hexagonal KScO$_2$ in No. 194 by DD-RSH-CAM → theoretical E$_g$ (direct) 7.573 eV
tetragonal Cd$_2$OTe in No. 122, +3% biaxial (001) strain at constant perpendicular cell length by HSE06 (remark: doubtful) → theoretical E$_g$ (direct) 0.456 eV
GaCl2I in C2/m, at 3 GPa by HSE06+D3 → theoretical E$_g$ (direct) 4.174 eV
AlB2N2P in I-4m2, +3% uniaxial strain along [110] by sX-LDA → theoretical E$_g$ (direct) 1.858 eV
orthorhombic AlBN$_2$ in No. 31, +1% isotropic strain within the (100) plane by DD-RSH-CAM → theoretical E$_g$ (direct) 6.859 eV
rhombohedral Li$_7$TaO$_6$ in No. 146, [0001] axis strained uniaxially by -1.2% by GW (G0W0 from PBE) → theoretical E$_g$ (direct) 6.972 eV
monoclinic K$_2$YSbTe$_4$ in No. 10 by PBEsol → theoretical E$_g$ (direct) 1.319 eV
orthorhombic BaCa$_3$Te$_4$ in No. 65 by PBEsol → theoretical E$_g$ (direct) 1.329 eV
trigonal Ga$_8$P$_4$As$_3$Sb in No. 156 by r2SCAN (remark: doubtful: the gap is so narrow that the bands may be crossed or inverted) → theoretical E$_g$ (direct) 0.054 eV
orthorhombic SrZrO$_3$ in No. 62, +1% isotropic strain within the (001) plane by HSE06 → theoretical E$_g$ (direct) 5.302 eV
bixbyite In$_2$O$_3$ in No. 206, +2.4% biaxial (001) strain at constant perpendicular cell length by HSE12s → theoretical E$_g$ (direct) 2.593 eV; vs measured: unstrained In2O3 (Ia-3): band gap 2.95 eV (ceramic, diffuse reflectance)
trigonal Ba$_3$PbTa$_2$O$_9$ in No. 164 by MN15 → theoretical E$_g$ (direct) 5.274 eV
tetragonal zircon BiVO$_4$ in No. 141, -1.6% isotropic strain within the (001) plane by HISS → theoretical E$_g$ (direct) 4.040 eV
NaInGeO4 in I-4 by SCAN0 → theoretical E$_g$ (direct) 5.228 eV
triclinic Na$_2$AsPS$_4$ in No. 1, [001] axis strained uniaxially by -1% by optB86b-vdW → theoretical E$_g$ (direct) 1.451 eV
2H-SnS2 in P-3m1, -1.6% biaxial strain in the (10-10) plane by HSE06+D3 → theoretical E$_g$ (direct) 2.834 eV, ΔE vs. the undeformed cell 3.250 meV per atom, mean biaxial stress (tension positive) -1.349 GPa; vs measured: unstrained SnS2 (CdI2 type, P-3m1): smallest direct gap 2.88 eV (single crystal, forbidden direct transitions, optical absorption)
trigonal BaPb$_2$N$_2$ in No. 164, fixed BaCd$_2$N$_2$ cell by HSE06 → theoretical E$_g$ (direct) 0.855 eV
chalcopyrite MgSiN$_2$ in No. 122 by rSCAN → theoretical E$_g$ (direct) 4.329 eV; vs measured: MgSiN2 (Pna21): smallest direct gap 6.35 eV (film, optical transmittance)
Cd2InSbO6 in R3 by HSE06 → theoretical E$_g$ (direct) 2.436 eV
half-Heusler NbIrGe by evGW0@PBEsol → theoretical E$_g$ (direct) 1.830 eV
tetragonal ScAlN$_2$ in No. 141, +1.5% isotropic strain within the (001) plane by HSE06 → theoretical E$_g$ (direct) 2.140 eV
trigonal CsLaSe$_2$O$_8$ in No. 164, fixed CsLaS$_2$O$_8$ cell by BEEF-vdW → theoretical E$_g$ (direct) 4.020 eV
Pb4SeTe3 in P4/mmm by TASK → theoretical E$_g$ (direct) 1.295 eV
rhombohedral MgCdZn$_2$O$_4$ in No. 160 by N12 → theoretical E$_g$ (direct) 0.731 eV